At the PBE+D3 level, a 2D sheet of Sn₃S₂Te₂Se₂ (remark: doubtful) shows an ionization energy of 5.7 eV. According to PET-OMAD-S (machine-learned potential), a (100)-oriented surface of SrCaSi in Pnma, No. 62 (8.1 Å film) has a surface energy of 0.6 J/m2. According to vdW-DF-cx, Li replacing Mg (Li_Mg) (3-fold site) in Mg₂AsI in P3m1, No. 156 (under -0.75% of biaxial strain in the (0001) plane (on the ordered crystal's own axes), 1 in 18) has a theoretical widest gap near the Fermi level of 0.814 eV and a theoretical gap between filled and empty levels of 0.000 eV. At the LAK level, a 2D sheet of Ge₂SSe in Pmc2₁, No. 26 (2 layers) (remark: doubtful) shows an ionization energy of 4.9 eV. Experiment gives Ge2SSe (alloy, Pnma) an ionisation energy of 5.6 eV (XPS). According to PBE, Si replacing Al (Si_Al) (site 1 of 2) in Ga₃Al₂N₅ in Cm, No. 8 (1 in 6) (remark: doubtful: it includes the strain energy of another functional's geometry) has a substitution energy of 2.2 eV. According to r2SCAN+rVV10, a 2D sheet of InGaS₂ in R3m, No. 160 (2 layers) (remark: doubtful) has an ionization energy of 6.0 eV. At the PBEsol level, a (112̄0)-oriented surface of AlCu in P6̄m2, No. 187 (12.4 Å film) shows a mean distance to the nearest neighbour of 2.500 Å, a distance between the film's outermost nuclei of 11.19 Å and a shortest distance between two atoms of 2.437 Å. At the optB88-vdW level, a neutral H vacancy (V_H) in inverse perovskite strontium lithium hydride in Pm3̄m, No. 221 (40-atom cell) shows a net spin moment of the cell of 0.999 μB and a largest spin moment on one atom of 0.040 μB. According to LDA, TiNbS₄ in P1̄, No. 2 has a density of states within about 0.4 eV of the Fermi level of 0.434 states/eV per atom. At the PBEsol level, N replacing C (N_C) in In₂CO in P6̄m2, No. 187 (1 in 8) shows a lattice constant a of 3.865 Å, a lattice constant c of 4.744 Å, a mean distance from the doped site to its 5 nearest neighbours of 2.319 Å and a change in volume per atom of 0.055 %. According to HSEsol, Sn₂Si₇Ge in Cm, No. 8 has a theoretical band gap of 0.8 eV. According to r²SCAN, Mg replacing Na (Mg_Na) (site 1 of 3) in Na₄TiP₂O₉ in Cmme, No. 67 (1 in 8) has a net spin moment of the cell of 1 μB and a largest spin moment on one atom of 0.432 μB.